Computed values

Within PBE, Fe₃Y in R-3m is found to have a net magnetic moment of 1.36 μB/atom. Experimentally, Fe3Y (R-3m) has a net moment of 1.22 μB/atom (at a low temperature).
layered lithium cobalt oxide was studied in HSE06+D3 (remark: the highest polar mode's), where its TO phonon at Γ equals 643 cm⁻¹.
Within RPA, NaClO3 in P213 (on the r2SCAN structure) is found to have a formation energy of -0.68 eV/atom. Measurements on it find a formation enthalpy of -365.8 kJ/mol (cubic).
Within rev-vdW-DF2, rocksalt cesium hydride in Fm-3m is found to have a volume of 31.4 Å³/atom. Experimentally, it has a volume of 32.40 Å³/atom (diffraction).
delafossite AgInO2 in R-3m was studied in r2SCANh, where its lattice constant a equals 3.276 Å and its lattice constant c equals 18.904 Å. In the lab, it shows a = 3.277, c = 18.878 Å (diffraction).
chalcopyrite zinc tin phosphide was studied in AM05, where its formation energy equals -0.19 eV/atom. In experiments on it, the formation enthalpy is -86.6 kJ/mol.
Within vdW-DF3-opt2, orthorhombic indium vanadate is found to have a volume of 13.6 Å³/atom. In the lab, it shows a volume of 13.53 Å³/atom (diffraction).
corundum-type Ti2O3 in R-3c was studied in MS2, where its lattice constant a equals 5.100 Å and its lattice constant c equals 13.724 Å. As measured, Ti2O3 (R-3c) has a = 5.157, c = 13.61 Å (corundum, 296 K, X-ray diffraction).
GaVCo₂ in Fm-3m was studied in revPBE+D3, where its volume equals 11.4 Å³/atom. Experimentally, GaVCo2 (Fm-3m) has a volume of 12.08 Å³/atom (diffraction).
Within LDA, cubic barium fluoride in Fm-3m (remark: of the electrons alone, at long wavelengths) is found to have a refractive index of 1.57 and a birefringence of 0.000. Measurements on it find a refractive index of 1.4746 (at 600 nm, 295 K, minimum-deviation prism refractometer).
Within PBE0, Zn2GeO4 in R-3 is found to have a calculated band gap of 4.78 eV. In the lab, it shows a band gap of 4.9 eV (300 K).
TlSe-type thallium monosulfide was studied in rev-vdW-DF2, where its formation energy equals -0.25 eV/atom. As measured, it has a formation enthalpy of -52.72 kJ/mol (298 K).